crystal & symmetry & theory & remark & ΔH$_f$ [eV atom⁻¹] & measured \\
\hline
ordered Ge$_{0.5}$Si$_{0.5}$O$_2$ & P$\bar{4}$2$_1$m, #113 & LDA & doubtful: it includes the strain energy of another functional's geometry & -2.58 & - \\
HfTiMoNi & P4mm, #99 & vdW-DF-C09 & - & -0.28 & - \\
Sr$_4$CuAg$_3$Zn$_2$ & Cm, #8 & r2SCAN & - & -0.21 & - \\
SrAu$_2$Al$_2$ & P4/nmm, #129 & HSE06 & doubtful: it includes the strain energy of another functional's geometry & -0.64 & - \\
MgHf$_2$Pt$_4$Zn & R$\bar{3}$m, #166 & HSE06 & doubtful: it includes the strain energy of another functional's geometry & -1.05 & - \\
HfZr4Ti2N7 & R3m & HSE06 & - & -1.80 & - \\
Mg$_3$LaAl$_8$ & P3m1, #156 & PBEsol & - & -0.14 & - \\
AgCuO$_2$ & P2$_1$/c, #14 & r2SCAN & - & -0.49 & - \\
ordered AlTe0.25Se0.25S0.5 & No. 8 & r2SCAN+D3(BJ) & - & -0.78 & - \\
Hf$_2$ZrO & Pnna, #52 & r2SCAN & - & -1.47 & - \\
ordered PbS0.25Se0.25Te0.5 & No. 8 & r2SCAN & doubtful: it includes the strain energy of another functional's geometry & -0.56 & - \\
Ti2Pt & I4/mmm & OFR2 & doubtful: it includes the strain energy of another functional's geometry & -0.73 & - \\
HfZr$_2$Zn$_3$ & P4/mmm, #123 & r2SCAN-L & doubtful: it includes the strain energy of another functional's geometry & -0.27 & - \\
PtNi$_2$Cu$_5$ & I4/mmm, #139 & MACE-MPA-0 (machine-learned potential) & - & -0.05 & - \\
BaSrSn$_2$Zn$_2$Sb$_4$ & Cm, #8 & HSE06 & doubtful: it includes the strain energy of another functional's geometry & -0.49 & - \\
ordered V$_2$Al$_{0.25}$Ga$_{0.75}$ & Immm, #71 & PET-MAD-S 1.6 (machine-learned potential) & - & -0.22 & - \\
Hf$_4$Ni$_3$P$_8$ & P$\bar{4}$m2, #115 & PBEsol & - & -1.00 & - \\
lithium aluminum diselenide & I$\bar{4}$2d, #122 & PET-OMat-S (machine-learned potential) & - & -1.10 & - \\
OsAl & Pm-3m & SevenNet-l3i5 (machine-learned potential) & - & -0.42 & formation enthalpy = -77 kJ/mol, or -0.399 eV/atom (powder, direct synthesis calorimetry) \\
Sc$_5$AgSe$_8$ & F$\bar{4}$3m, #216 & N12 & - & -1.34 & - \\
Zr$_2$CrTiMn$_2$ & Cmcm, #63 & HSE06 & - & 0.77 & - \\
Ta$_2$W$_2$O$_{11}$ & R$\bar{3}$m, #166 & HSE06+D3(BJ) & doubtful: it includes the strain energy of another functional's geometry & -2.41 & - \\
Ti$_3$Au$_3$Zn$_3$AlGa$_2$ & P$\bar{1}$, #2 & vdW-DF-cx & doubtful: it includes the strain energy of another functional's geometry & -0.39 & - \\
RhAl$_3$ & Pnma, #62 & optPBE-vdW & - & -0.65 & - \\